First-principles data

r2SCAN+rVV10 shifted to the HSE06 gap predicts that C15H18O3S (P21, No. 4) has a refractive index at long wavelengths of 1.72, an electronic permittivity of 2.94, a refractive index at 589 nm of 1.75, a birefringence at long wavelengths of 0.079, a birefringence at 589 nm of 0.089 and a Abbe number of 31. r2SCAN shifted to the HSE06 gap predicts that silicon (Pbam, No. 55) has a refractive index at long wavelengths of 3.36, an electronic permittivity of 11.3, a refractive index at 589 nm of 3.91, a birefringence at long wavelengths of 0.106, a birefringence at 589 nm of 0.273 and an onset of direct absorption at 1 per μm of 2.13 eV. When Si (Fd-3m) is measured, the electronic permittivity is 12. When Si (diamond, Fd-3m) is measured, the refractive index is 3.45 (298 K). r2SCAN+rVV10 shifted to the HSE06 gap gives C7H6N4O2 (P21/c, No. 14) a refractive index at long wavelengths of 1.85, an electronic permittivity of 3.41, a refractive index at 589 nm of 1.92, a birefringence at long wavelengths of 0.322, a birefringence at 589 nm of 0.354 and a Abbe number of 15. r2SCAN+rVV10 shifted to the HSE06 gap gives RbK3Cl4 (Pm-3m) a refractive index at long wavelengths of 1.54, an electronic permittivity of 2.38, a refractive index at 589 nm of 1.56, a Abbe number of 51, an onset of direct absorption at 1 per μm of 6.49 eV and a computed onset above band gap of 0.01 eV. r2SCAN+rVV10 shifted to the HSE06 gap gives K2NdAcTe4 (potassium neodymium actinium telluride) (P2/m, No. 10) a refractive index at long wavelengths of 2.43, an electronic permittivity of 5.90, a refractive index at 589 nm of 2.71, a birefringence at long wavelengths of 0.149, a birefringence at 589 nm of 0.258 and an onset of direct absorption at 1 per μm of 2.67 eV. r2SCAN shifted to the HSE06 gap predicts that Na3CeSc2S6 (sodium cerium scandium sulfide) (C2/m, No. 12) has a refractive index at long wavelengths of 2.12, an electronic permittivity of 4.51, a refractive index at 589 nm of 2.20, a birefringence at long wavelengths of 0.125, a birefringence at 589 nm of 0.151 and an onset of direct absorption at 1 per μm of 2.65 eV. r2SCAN+rVV10 shifted to the HSE06 gap gives Na3 S1 Se3 Ta1 (R3m, No. 160) a refractive index at long wavelengths of 1.76, an electronic permittivity of 3.11, a refractive index at 589 nm of 1.85, a birefringence at long wavelengths of 0.033, a birefringence at 589 nm of 0.048 and a Abbe number of 12. r2SCAN+rVV10 shifted to the HSE06 gap predicts that Fr2KGdBr6 (francium potassium gadolinium bromide) (Fm-3m, No. 225) has a refractive index at long wavelengths of 1.68, an electronic permittivity of 2.83, a refractive index at 589 nm of 1.71, a Abbe number of 41, an onset of direct absorption at 1 per μm of 5.43 eV and a computed onset above band gap of 0.07 eV. r2SCAN+rVV10 shifted to the HSE06 gap gives C19H16FeOS (P1) a refractive index at long wavelengths of 1.85, an electronic permittivity of 3.43, a refractive index at 589 nm of 1.90, a birefringence at long wavelengths of 0.277, a birefringence at 589 nm of 0.324 and a Abbe number of 24. r2SCAN+rVV10 shifted to the HSE06 gap gives Ca1 Cl4 Ge1 (C2, No. 5) a refractive index at long wavelengths of 1.90, an electronic permittivity of 3.61, a refractive index at 589 nm of 1.95, a birefringence at long wavelengths of 0.091, a birefringence at 589 nm of 0.103 and a Abbe number of 24. r2SCAN shifted to the HSE06 gap predicts that Ba2ThTcO6 (barium thorium technetium oxide) (Fm-3m, No. 225) has a refractive index at long wavelengths of 2.13, an electronic permittivity of 4.53, a refractive index at 589 nm of 2.20, a Abbe number of 21, an onset of direct absorption at 1 per μm of 3.56 eV and a computed onset above band gap of 0.90 eV. r2SCAN shifted to the HSE06 gap + spin-orbit coupling gives RbBi2Cl7 (rubidium bismuth chloride) (Cmmm, No. 65) a refractive index at long wavelengths of 2.18, an electronic permittivity of 4.76, a refractive index at 589 nm of 2.59, a birefringence at long wavelengths of 0.139, a birefringence at 589 nm of 0.584 and an onset of direct absorption at 1 per μm of 2.16 eV. r2SCAN+rVV10 shifted to the HSE06 gap predicts that ordered CdTe0.25Se0.75 (Pmm2, No. 25) has a refractive index at long wavelengths of 2.56, an electronic permittivity of 6.54, a refractive index at 589 nm of 2.75, a birefringence at long wavelengths of 0.001, a birefringence at 589 nm of 0.037 and an onset of direct absorption at 1 per μm of 1.44 eV. r2SCAN+rVV10 shifted to the HSE06 gap gives C4H6ON2S2 (P-1, No. 2) a refractive index at long wavelengths of 1.84, an electronic permittivity of 3.38, a refractive index at 589 nm of 1.90, a birefringence at long wavelengths of 0.492, a birefringence at 589 nm of 0.581 and a Abbe number of 17. r2SCAN shifted to the HSE06 gap predicts that RbAgBiF5 (C2/c) has a refractive index at long wavelengths of 1.60, an electronic permittivity of 2.55, a refractive index at 589 nm of 1.62, a birefringence at long wavelengths of 0.033, a birefringence at 589 nm of 0.036 and a Abbe number of 37. r2SCAN shifted to the HSE06 gap gives InGaWO6 (indium gallium tungsten oxide) (P-31c, No. 163) a refractive index at long wavelengths of 2.18, an electronic permittivity of 4.76, a refractive index at 589 nm of 2.26, a birefringence at long wavelengths of 0.093, a birefringence at 589 nm of 0.099 and a Abbe number of 21.